When orthorhombic K₄ZnP₂ (C222₁, orthorhombic) is calculated with WC, the ΔHf is -0.41 eV/atom. When a sheet of ZrS2 is calculated with PW91+SOC, the calculated electronic band gap is 1.15 eV. When trigonal Ca₃SiSe (P3m1, trigonal) is calculated with GGA-PBE, the average volume per atom is 29.0 Å³ per atom. We ran HSE06@PBE on tetragonal PbCaSn₂O₆ (I4̄2m, tetragonal) and found that its calculated smallest valence-to-conduction band gap at the same k-point is 3.732 eV. We ran PET-OMat-S (machine-learned potential) on cubic WAg (Pm3̄m, cubic) and found that its ΔHf is 1.18 eV/atom. When Na4MnN2S (P4/mmm) (at 3 GPa) is calculated with r2SCAN meta-GGA, the volume change is -4.545 %. When trigonal ScGaN₂ (P3m1, trigonal) (on the lattice of InGaN2) is calculated with GW (G0W0@PBE), the calculated smallest valence-to-conduction band gap at the same k-point is 2.604 eV. We ran GFN1-xTB (tight binding) on monoclinic TaNb₃S₈ (P2/m, monoclinic) (-1.5% biaxial strain in the (001) plane) (remark: doubtful: this method may have relaxed the cell to another structure than the given one) and found that its electronic DOS in a window of about ±0.4 eV centered on the Fermi energy is 1.108 states/eV per atom, its elastic strain energy is 3.658 meV/atom and its average in-plane normal stress (+ tensile, − compressive) is -2.590 GPa. When monoclinic HfPtS₂Se₂ (Pm, monoclinic) (+3% shear strain between [010] and [100]) is calculated with LDA (VWN), the calculated electronic band gap is 0.31 eV. We ran r2SCAN meta-GGA on tetragonal Sr₂HfZrO₆ (I4/m, tetragonal) (remark: doubtful) and found that its mh* (harmonic average over directions) is 2.313 mₑ. We ran GGA-PBE on trigonal InGaAsSb (P3m1, trigonal) (-3.6% biaxial strain in the (0001) plane, other dimensions held) and found that its calculated electronic band gap is 0.00 eV. We ran HSEsol on chalcopyrite CdSnP₂ and found that its calculated electronic band gap is 1.11 eV. In the lab, CdSnP2 (I-42d) shows a band gap of 1.17 eV (chalcopyrite, direct, lowest interband transition A). When 4H-SiC (-1.6% biaxial strain in the (0001) plane) is calculated with SevenNet-0 (machine-learned potential), the average volume per atom is 10.2 Å³ per atom. In experiments on unstrained SiC (R3m), the volume is 10.33 Å³/atom (diffraction). We ran GGA-PBE on tetragonal GaAlSb₂ (P4̄m2, tetragonal) (-3% biaxial strain in the (001) plane, other dimensions held) and found that its average nearest-neighbor distance is 2.640 Å, its smallest first-neighbour distance of aluminum is 2.644 Å and its distance from Al to its farthest first-shell neighbor is 2.644 Å. We ran DFT-LDA on W3MoSe5Te3 (Pm) (remark: doubtful) and found that its mh* (harmonic average over directions) is 1.274 mₑ. When rhombohedral BaAu₄S₆ (R3̄m, rhombohedral) is calculated with PBE+rVV10L (remark: doubtful), the electronic DOS in a window of about ±0.4 eV centered on the Fermi energy is 0.548 states/eV per atom. When rhombohedral MgCd₄O₅ (R3m, rhombohedral) is calculated with DFT-LDA, the average volume per atom is 15.0 Å³ per atom. We ran optB88-vdW on monoclinic Se₃Cl₂ (P2₁/c, monoclinic) (remark: doubtful) and found that its electron effective mass m* is 0.83 mₑ. We ran GGA-PBE on orthorhombic TiMo₂CrB₄ (Amm2, orthorhombic) (-2% biaxial strain in the (100) plane) and found that its cell length a is 6.147 Å, its cell length b is 3.056 Å, its unit-cell parameter c is 8.165 Å, its crystal density is 7.253 g/cc, its average nearest-neighbor distance is 2.041 Å and its smallest first-neighbour distance of molybdenum is 2.270 Å. We ran r²SCANh on tetragonal Zr₃TiO₈ (I4̄2m, tetragonal) and found that its calculated electronic band gap is 4.73 eV. We ran GGA-PBE on cubic LaZn₃B (Pm3̄m, cubic) (at 4 GPa) and found that its electronic DOS in a window of about ±0.2 eV centered on the Fermi energy is 0.824 states/eV per atom, its C11 is 62.47 GPa, its C12 is 101.5 GPa and its C44 is -19.00 GPa. We ran r2SCAN meta-GGA on a 2D sheet of TaWS₂Se₂ (+0.8% uniaxial strain in its plane, at right angles to a shortest lattice vector) (remark: doubtful) and found that its WF is 5.72 eV. When portlandite (CaH₂O₂) (+1.5% biaxial strain in the (0001) plane) is calculated with PBEsol+D3(BJ), the calculated electronic band gap is 4.04 eV. We ran TPSS on hexagonal BaAgAs (P6₃/mmc, hexagonal) (+1.5% uniaxial strain along [0001]) and found that its elastic strain energy is 0.966 meV/atom and its longitudinal stress in uniaxial tension (+) or compression (−) is 0.796 GPa.